Volume: calculated and measured

YHg3 (P63/mmc): calculated: PET-OMAD-S (machine-learned potential) 22.44 Å³/atom; DFT (PBE) 24.05 Å³/atom; DFT (r2SCAN) 23.37 Å³/atom; r²SCAN+rVV10 22.85 Å³/atom; DFT (PBEsol) 22.51 Å³/atom | experiment: 22.56 Å³/atom (diffraction)
C7H14O2Cl2 (P1): calculated: r²SCAN+rVV10 9.31 Å³/atom | experiment: 9.83 Å³/atom (173 K, diffraction)
LiH9C5O2 (P21/c): calculated: r²SCAN+rVV10 8.42 Å³/atom | experiment: 9.21 Å³/atom (298 K, diffraction); 8.75 Å³/atom (100 K, diffraction)
CsPbBr3 (Pnma): calculated: HSE06+D3 36.17 Å³/atom; PET-OMAD-S+D3(BJ) (machine-learned potential) 34.27 Å³/atom; DFT (LDA) 34.29 Å³/atom; PW91 39.5 Å³/atom; MACE-MPA-0 (machine-learned potential) 40.82 Å³/atom | experiment: 39.66 Å³/atom (293 K, diffraction); 39.83 Å³/atom (diffraction)
TbRuAsO (P4/nmm): calculated: DFT (r2SCAN) 16.4 Å³/atom | experiment: 16.35 Å³/atom (295 K, diffraction)
CaHPO3·H2O (P21/c): calculated: r²SCAN+rVV10 10.36 Å³/atom | experiment: 10.77 Å³/atom (diffraction)
Cs3Fe2Cl9 (P63/mmc): calculated: r²SCAN+rVV10 28.16 Å³/atom; r²SCAN+U+rVV10 28.33 Å³/atom | experiment: 28.79 Å³/atom (diffraction)
n-decane (C10H22): calculated: HSE06+D3(BJ) 7.581 Å³/atom; rVV10 7.259 Å³/atom; PET-OMat-S+D3(BJ) (machine-learned potential) 7.614 Å³/atom; r²SCAN+D3(BJ) 7.31 Å³/atom; HSE06+D3 7.436 Å³/atom | experiment: 7.93 Å³/atom (150 K, diffraction)